orthorhombic SrLaAgS$_2$Te (space group Cmcm)
functional: HSE06
computed widest band gap in the vicinity of the Fermi level: 1.809 eV
computed energy gap between occupied and unoccupied states: 1.809 eV

tetragonal Hf$_2$ZrTiO$_8$ (space group P$\bar{4}$2m)
functional: GW (G0W0@r2SCAN)
computed widest band gap in the vicinity of the Fermi level: 5.590 eV
computed energy gap between occupied and unoccupied states: 5.590 eV

wurtzite-stannite MgCu$_2$SiS$_4$, substitutional Pt on the Cu site ($\mathrm{Pt_{Cu}}$), 12.5% Pt
functional: RS-DDH
computed widest band gap in the vicinity of the Fermi level: 1.643 eV
computed energy gap between occupied and unoccupied states: 1.333 eV
net spin magnetization integrated over the cell: 1 μ_B
max. atomic spin moment m$_s$: 0.398 μ_B
measured: undoped MgCu2SiS4 (orthorhombic, Pmn21): band gap = 3.2 eV

monoclinic Cd$_3$Hg$_2$Te$_5$ (space group Cm), neutral Hg vacancy ($\mathrm{V_{Hg}}$) (site 1 of 2), 30-atom cell
functional: PBEsol
computed widest band gap in the vicinity of the Fermi level: 0.300 eV
computed energy gap between occupied and unoccupied states: 0.000 eV

monoclinic Ba$_2$Sn$_3$S$_8$ (space group C2/m), neutral S vacancy ($\mathrm{V_{S}}$) (site 1 of 3), 26-atom cell
functional: rev-vdW-DF2
computed widest band gap in the vicinity of the Fermi level: 0.707 eV
computed energy gap between occupied and unoccupied states: 0.707 eV

stannite-type Cu$_2$HgSnSe$_4$, substitutional Si on the Sn site ($\mathrm{Si_{Sn}}$), 1 in 5
functional: HSE06
computed widest band gap in the vicinity of the Fermi level: 0.414 eV
computed energy gap between occupied and unoccupied states: 0.414 eV
measured: undoped Cu2HgSnSe4 (tetragonal, I-42m): band gap = 0.17 eV

orthorhombic InGa$_2$Al$_4$P$_7$ (space group Imm2), neutral P vacancy ($\mathrm{V_{P}}$) (site 6 of 7), 28-atom cell
functional: HSE06
computed widest band gap in the vicinity of the Fermi level: 1.049 eV
computed energy gap between occupied and unoccupied states: 0.000 eV

monoclinic Cd$_2$SnO$_4$ (space group C2/m), neutral Cd vacancy ($\mathrm{V_{Cd}}$), 28-atom cell
functional: PBEsol
computed widest band gap in the vicinity of the Fermi level: 0.450 eV
computed energy gap between occupied and unoccupied states: 0.000 eV

cubic CsRbTe (space group F$\bar{4}$3m), neutral Te vacancy ($\mathrm{V_{Te}}$), 24-atom cell
functional: optB88-vdW
computed widest band gap in the vicinity of the Fermi level: 1.111 eV
computed energy gap between occupied and unoccupied states: 0.460 eV

In5AlP2As4 (space group P1), Sn substituting for In (site 1 of 5), 1 in 15
functional: HSE06
remark: doubtful: the k-mesh, or the interpolation on it, may be too coarse
computed widest band gap in the vicinity of the Fermi level: 0.750 eV

Ga7Te10 (space group R32), Li substituting for Te (site 3 of 5), 1 in 20
functional: HSE06
computed widest band gap in the vicinity of the Fermi level: 1.068 eV
computed energy gap between occupied and unoccupied states: 0.000 eV

LiF2H (space group R-3m), neutral F vacancy, 32-atom cell
functional: LDA
remark: doubtful
computed widest band gap in the vicinity of the Fermi level: 2.851 eV

rhombohedral Al$_6$Ge$_5$ (space group R$\bar{3}$c)
functional: HSE06
computed widest band gap in the vicinity of the Fermi level: 0.966 eV
computed energy gap between occupied and unoccupied states: 0.966 eV

BiTeO4 (space group P1), I substituting for Te (3-fold site), 1 in 8
functional: HSE06
computed widest band gap in the vicinity of the Fermi level: 1.896 eV
computed energy gap between occupied and unoccupied states: 0.000 eV

Bi2MoO6 (space group P42/mnm), Sb substituting for Bi, 1 in 8
functional: HISS
computed widest band gap in the vicinity of the Fermi level: 2.257 eV
computed energy gap between occupied and unoccupied states: 2.257 eV
measured: undoped Bi2MoO6 (Pca21): optical gap = 2.77 eV (indirect-gap Tauc analysis, UV-Vis DRS Tauc plot)

tetragonal Ga$_5$As$_4$Sb (space group I$\bar{4}$), neutral As self-interstitial ($\mathrm{As_{i}}$), 40-atom cell
functional: DSH
computed widest band gap in the vicinity of the Fermi level: 0.760 eV
computed energy gap between occupied and unoccupied states: 0.760 eV
net spin magnetization integrated over the cell: 1 μ_B
max. atomic spin moment m$_s$: 0.277 μ_B

wurtzite-stannite Cu$_2$MnGeS$_4$, neutral H interstitial ($\mathrm{H_{i}}$), 32-atom cell
functional: HSE06
computed widest band gap in the vicinity of the Fermi level: 1.609 eV
computed energy gap between occupied and unoccupied states: 1.609 eV
net spin magnetization integrated over the cell: 19 μ_B
max. atomic spin moment m$_s$: 4.436 μ_B
measured: undoped Cu2MnGeS4 (Pmn21): band gap = 2.21 eV

orthorhombic AgCNS (space group Pnnm), substitutional Bi on the Ag site ($\mathrm{Bi_{Ag}}$), 1 in 8
functional: HSE06
computed widest band gap in the vicinity of the Fermi level: 2.162 eV
computed energy gap between occupied and unoccupied states: 2.162 eV
measured: AgCNS (C2/c): band gap = 3.4 eV (powder, nanostructure, diffuse reflectance)

ZnAl2O4 spinel (space group Fd-3m), Se substituting for Zn, 12.5% Se
functional: evGW0@r2SCAN
computed widest band gap in the vicinity of the Fermi level: 4.872 eV
computed energy gap between occupied and unoccupied states: 4.872 eV

trigonal Ti$_3$Pt$_2$NiSi$_3$ (space group P3m1)
functional: HSE06
computed widest band gap in the vicinity of the Fermi level: 1.355 eV
computed energy gap between occupied and unoccupied states: 1.355 eV

rhombohedral Na$_3$InCl$_6$ (space group R$\bar{3}$)
functional: mBJ
computed widest band gap in the vicinity of the Fermi level: 5.504 eV
computed energy gap between occupied and unoccupied states: 5.504 eV

FeSi-type RuSi
functional: PBEsol0
computed widest band gap in the vicinity of the Fermi level: 1.583 eV
computed energy gap between occupied and unoccupied states: 1.583 eV
measured: band gap = 0.26 eV (electrical transport)

palmierite-type Ba3Nb2O8 (space group R-3m), As substituting for Nb, 1 in 4
functional: r2SCAN
computed widest band gap in the vicinity of the Fermi level: 5.338 eV
computed energy gap between occupied and unoccupied states: 5.338 eV

monoclinic Y$_6$ScInN$_8$ (space group P2/m), neutral In on the Y site ($\mathrm{In_{Y}}$) (site 3 of 4), 32-atom cell
functional: CAM-B3LYP
computed widest band gap in the vicinity of the Fermi level: 4.666 eV
computed energy gap between occupied and unoccupied states: 4.666 eV

beta-BiI (space group C2/m), Se substituting for I (site 2 of 2), 1 in 12
functional: rev-vdW-DF2
computed widest band gap in the vicinity of the Fermi level: 0.370 eV
computed energy gap between occupied and unoccupied states: 0.000 eV
measured: undoped BiI (C2/m): band gap = 0.09 eV (ARPES)

tetragonal BaCu$_2$O$_2$ (space group I4$_1$/amd)
functional: vdW-DF
computed widest band gap in the vicinity of the Fermi level: 1.862 eV
computed energy gap between occupied and unoccupied states: 1.862 eV

ilmenite-type ZnTiO$_3$ (space group R$\bar{3}$)
functional: SG4
computed widest band gap in the vicinity of the Fermi level: 3.047 eV
computed energy gap between occupied and unoccupied states: 3.047 eV
measured: band gap = 3.1 eV

tetragonal MgHgSi$_2$P$_4$ (space group I$\bar{4}$), substitutional Cd on the Hg site ($\mathrm{Cd_{Hg}}$), 1 in 5
functional: r2SCAN+SOC
computed widest band gap in the vicinity of the Fermi level: 1.788 eV
computed energy gap between occupied and unoccupied states: 1.788 eV

cubic BaSnO$_3$ (space group Pm$\bar{3}$m)
functional: MS-B86bl
computed widest band gap in the vicinity of the Fermi level: 1.286 eV
computed energy gap between occupied and unoccupied states: 1.286 eV
measured: band gap = 3.0 eV

orthorhombic SrScPO (space group Pmc2$_1$), substitutional S on the O site ($\mathrm{S_{O}}$), 1 in 8
functional: PBEsol
computed widest band gap in the vicinity of the Fermi level: 1.061 eV
computed energy gap between occupied and unoccupied states: 1.061 eV

orthorhombic WMoS$_2$Se$_2$ (space group Pmn2$_1$), substitutional Cr on the W site ($\mathrm{Cr_{W}}$), 1 in 4
functional: HSE06
computed widest band gap in the vicinity of the Fermi level: 1.199 eV
computed energy gap between occupied and unoccupied states: 1.199 eV
measured: WMoS2Se2 (alloy, P63/mmc): optical gap = 1.74 eV (nanostructure, UV-Vis absorbance)

orthorhombic CuGeO$_3$, substitutional Pd on the Ge site ($\mathrm{Pd_{Ge}}$), 12.5% Pd
functional: ωB97X
remark: not the ground state; doubtful
computed widest band gap in the vicinity of the Fermi level: 4.810 eV
computed energy gap between occupied and unoccupied states: 4.810 eV
net spin magnetization integrated over the cell: 4 μ_B
max. atomic spin moment m$_s$: 1.643 μ_B
measured: undoped CuGeO3 (Pmma): optical gap = 3.5 eV (roughly, at an unstated temperature, from the absorption edge)